When cubic Li₃As (space group Pm3̄n, no. 223) (at the lattice parameters of Li₃P) is calculated with DFT-HSE06, the computed electronic band gap is 1.50 eV. We ran HSE06+D3(BJ) on rhombohedral Sb₂Se₂Te (space group R3̄m, no. 166) (under uniaxial strain of -3% in the [112̄0] direction, other dimensions fixed) (remark: doubtful: the k-points may have missed a band edge, or a crossing of bands) and found that its computed electronic band gap is 0.30 eV. We ran MS-PBEl on tetragonal PbTe₃ (space group P4/mmm, no. 123) (at the lattice parameters of SnTe₃) and found that its computed electronic band gap is 0.00 eV. When orthorhombic TiTaGe₂ (space group Pmmm, no. 47) is calculated with DFT-HSE06, the computed electronic band gap is 0.00 eV. When monoclinic AuAlS₂ (space group C2/c, no. 15) (ε_biax = +1.5% in the (001) plane) is calculated with DD-r²SCANH, the computed electronic band gap is 1.85 eV. When monoclinic Cs₂Au₂Zn₂TeSe₃ (space group Cm, no. 8) is calculated with DFT-HSE06, the computed electronic band gap is 2.70 eV. We ran DFT-HSE06 on triclinic Li₂ZnCdIn₂Se₆ (space group P1, no. 1) and found that its computed electronic band gap is 2.15 eV. We ran LC-ωPBE on trigonal CaZnOS (space group P3m1, no. 156) and found that its computed electronic band gap is 8.98 eV. In the lab, CaZnOS (P63mc) shows a band gap of 3.7 eV (experimental value quoted from Sambrook et al. 2007). We ran WC on tetragonal LaIr₂Al₂ (space group I4/mmm, no. 139) (at the lattice parameters of LaIr₂Ga₂) and found that its computed electronic band gap is 0.00 eV. We ran DFT-PBEsol on monoclinic Hg₄S₃Se (space group Cm, no. 8) and found that its computed electronic band gap is 0.00 eV. We ran MS2 on cubic Ti₃Ga (space group Pm3̄n, no. 223) and found that its computed electronic band gap is 0.00 eV. We ran r²SCAN+D3(BJ) on Hf2ZrS2Te3Se (space group Cm) and found that its computed electronic band gap is 0.00 eV. When tetragonal RuS₂ (space group P4₂/mnm, no. 136) is calculated with DFT-PBEsol, the computed electronic band gap is 0.00 eV. As measured, RuS2 (Pa-3) has a band gap of 1.3 eV. We ran DFT-PBEsol on tetragonal BeCdO₂ (space group I4̄2d, no. 122) (under uniaxial strain of +2% in the [100] direction, other dimensions fixed) and found that its computed electronic band gap is 1.35 eV. When cubic MgAuCuSn (space group F4̄3m, no. 216) is calculated with BEEF-vdW, the computed electronic band gap is 0.00 eV. We ran r²SCANh on cinnabar CdTe (ε_biax = +1.2% in the (101̄0) plane) and found that its computed electronic band gap is 1.14 eV. In the lab, unstrained CdTe (phase not stated) shows a band gap of 1.5 eV (unstressed). When monoclinic Bi₂Se₂Te (space group C2/m, no. 12) is calculated with HSE06+D3(BJ), the computed electronic band gap is 1.04 eV. Experiment gives Bi2Se2Te (alloy, R-3m) a band gap of 0.25 eV (ARPES at 10-80 K). When monoclinic In₂SiGeO₇ (space group P2₁, no. 4) is calculated with DD-r²SCANH, the computed electronic band gap is 5.77 eV. We ran B3LYP on hexagonal NaVI₃ (space group P6₃/mmc, no. 194) (remark: not the ground state) and found that its computed electronic band gap is 3.06 eV. We ran DFT-HSE06 on cubic Al₃InSe₄ (space group Pm3̄m, no. 221) (-0.8% [110] uniaxial strain) and found that its computed electronic band gap is 0.00 eV. When chalcopyrite ZnGeAs₂ (+3.6% (110) biaxial strain, out-of-plane dimension fixed) is calculated with LC-ωPBE, the computed electronic band gap is 5.05 eV. Experimentally, unstrained ZnGeAs2 (chalcopyrite, I-42d) has a band gap of 1.15 eV (300 K). When PtPdSe4 (space group P21/c) (+1.5% biaxial strain in the (001) plane) is calculated with DFT-HSE06, the computed electronic band gap is 0.77 eV. When hexagonal Ta₄NbN₅ (space group P6̄m2, no. 187) is calculated with DFT-PBEsol, the computed electronic band gap is 0.00 eV. We ran DFT-HSE06 on Na4Pt2S2TeSe (space group Cm) and found that its computed electronic band gap is 1.67 eV. When orthorhombic Al₅N₂P₃ (space group Imm2, no. 44) (at the lattice parameters of Al₅N₂As₃) is calculated with GW (G0W0 from r²SCAN), the computed electronic band gap is 1.20 eV. We ran LAK on tetragonal BaCuSnGe₂ (space group I4mm, no. 107) and found that its computed electronic band gap is 0.00 eV. We ran DFT-r2SCAN on orthorhombic Ag₂MgGeS₂Se₂ (space group Fmm2, no. 42) and found that its computed electronic band gap is 0.83 eV. When trigonal W₅TaN₆ (space group P3m1, no. 156) is calculated with rMS-RPBEl, the computed electronic band gap is 0.00 eV. We ran QSGW on α-quartz GeO₂ and found that its computed electronic band gap is 7.87 eV. As measured, it has a band gap of 6.6 eV (hexagonal, quartz type). When Ba2SrCaS4 (space group P2/m) (+2.25% uniaxial strain along [100]) is calculated with DFT-HSE06, the computed electronic band gap is 3.11 eV. We ran DFT-HSE06 on rhombohedral Cs₂TeN₂ (space group R3̄m, no. 166) and found that its computed electronic band gap is 2.30 eV. When MgCdO2 (space group R3m) is calculated with DFT-HSE06, the computed electronic band gap is 2.17 eV.